First-principles data

Ba2TiRuO6 (Pmm2) by DFT (PBEsol) => magnetic moment per atom 0.03 μ_B/atom
CrBr2 (P-3m1) by hybrid DFT (HSE06) => highest spin moment of any atom 3.860 Bohr magnetons
alpha-Ta5Si3 (I4/mcm, no. 140), biaxial ε∥ = -0.5%, (001) plane by SevenNet-l3i5 (machine-learned potential) => total energy per atom referenced to zero strain 0.713 meV/atom, average of the two in-plane principal stresses (tension taken as positive) -1.450 GPa
CaHBr (P63/mmc, no. 194) by PBE0@PBE => computed min. direct gap 5.470 eV
Hf4Zr3Mn (Pmm2), +3.38% shear strain between [001] and [010] by DFT (PBE) => mean NN distance 2.997 Å, min. Hf–1NN distance 2.911 Å, longest Hf bond length in the first coordination shell 3.253 Å
zinc-blende GaN, uniaxially strained by +3% along [111], zero transverse strain by GFN1-xTB (tight binding) => total energy per atom referenced to zero strain 6.567 meV/atom, σ_uniaxial (tensile > 0) 5.254 GPa
cubic ZrO2 by GW (G0W0 from PBE) => computed min. direct gap 5.045 eV [expt.: ZrO2 (monoclinic, P21/c): smallest direct gap 5.3 eV (electron energy loss spectroscopy)]
ilmenite CoMnO3, under uniaxial strain of +3% in the [0001] direction by DFT (PBEsol) => volume per atom 9.2 Å3/atom
CaGe2 (Cmmm, no. 65) by revTPSS => volume per atom 22.9 Å3/atom
BaSrHf2O6 (P4/mmm, no. 123), biaxial ε∥ = -1%, (001) plane by DFT (PBEsol) => volume per atom 13.9 Å3/atom
PbFe2ZrO6 (R3, no. 146), under uniaxial strain of +2% in the [0001] direction by DFT (r2SCAN) => highest spin moment of any atom 3.994 Bohr magnetons
Zn4Ta2O9 (P-3c1, no. 165) by DFT-LDA => mh* (harmonic average over directions) 1.461 mₑ
CdZnSSe (P3m1, no. 156), under uniaxial strain of +2.4% in the [0001] direction by DFT-LDA => volume per atom 23.1 Å3/atom
tetragonal SrC2 (I4/mmm, no. 139), uniaxially strained by +3% along [110], zero transverse strain by HSE06@PBE => computed band-gap energy 3.02 eV
Ca2FeMoBi4 (P-4m2, no. 115), under 1.5 GPa pressure by MACE-MPA-0 (machine-learned potential) => volume per atom 25.9 Å3/atom
LaYV2O6 (Pmn21, no. 31) by DFT (PBE) => magnetic moment per atom 0.40 μ_B/atom
LiOH (P4/nmm, no. 129), under uniaxial strain of -0.8% in the [110] direction by r2SCAN+D3(BJ) => volume per atom 8.3 Å3/atom [expt.: unstrained LiOH (P4/nmm): volume 9.08 Å³/atom (diffraction)]
B6N5P (P-6m2), at 8 GPa by MACE-MPA-0+D3(BJ) (machine-learned potential) => volume per atom 8.9 Å3/atom
B4PSb3 (Amm2, no. 38) by PBEsol+D3 => mh* (harmonic average over directions) 0.223 mₑ
ordered Mg0.5Zn0.5O (Cm, no. 8), under uniaxial strain of -1.2% in the [010] direction by HSE06@PBE => computed min. direct gap 3.599 eV [expt.: Mg0.5Zn0.5O (alloy, P63mc): band gap 4.5 eV (film)]
WMo3Te8 (Pmm2) by LAK => computed band-gap energy 0.88 eV
TiSnTaS6 (P3m1, no. 156), biaxial ε∥ = +2%, (0001) plane by DFT (r2SCAN) => near-Fermi-level density of states (DOS, window half-width ≈ 0.2 eV) 0.309 states/eV per atom
MnRuPtNi5 (Immm) by LDA (VWN) => magnetic moment per atom 0.82 μ_B/atom
Ba3ZrTi2O9 (Pmm2, no. 25), [100], [010] shear strain component = +1.12% by PET-MAD-S 1.6 (machine-learned potential) => total energy per atom referenced to zero strain -2.563 meV/atom, shearing stress (τ) 1.138 GPa
Sb2SeTe2, 2D form, uniaxially strained by +0.75% along a shortest lattice vector by PBE0@PBE => computed min. direct gap 1.691 eV
HfZr3O8 (Pmmm), at 3 GPa by optB88-vdW => effective mass of electrons 0.82 mₑ
GePb3C4 (R3m, no. 160) by PET-MAD-S 1.6 (machine-learned potential) => volume per atom 17.2 Å3/atom
Fe2CoPt (Amm2), +3% uniaxial strain along [001], other dimensions held by DFT (PBE) => magnetic moment per atom 1.91 μ_B/atom
SrMg2As2 (P-3m1, no. 164) by DFT (PBE) => density ρ 3.730 g/cc, mean NN distance 2.799 Å, unit-cell edge length a 4.443 Å, c lattice constant 7.448 Å, ⟨dNN⟩ (Sr site, 6-fold coordination) 3.220 Å
TaCoAl2 (P4/mmm) by RPBE (remark: doubtful) => magnetic moment per atom 0.11 μ_B/atom
B2 YZn (Pm-3m) by DFT (PBEsol) => volume per atom 21.8 Å3/atom [expt.: volume 22.56 Å³/atom (diffraction)]
TiN by DFT (PBE) => unit-cell edge length a 4.249 Å, density ρ 5.356 g/cc, mean NN distance 2.125 Å, min. Ti–1NN distance 2.125 Å, longest Ti bond length in the first coordination shell 2.125 Å [expt.: a = 4.23 Å, density 5.43 g/cm³ (theoretical (fully dense) value)]